Q: What does HSE06@PBE give for a 2D slab of orthorhombic GeS (4 layers)?
A: The ionization energy is 5.22 eV.
When GeS (orthorhombic layered, Pnma) is measured, the ionisation energy is 5.74 eV (XPS).

Task: estimate the PBE result for Si5Sn(11-20) in P3m1 (8.0 Å film, hydrogen-capped).
Answer: ionization energy 4.71 eV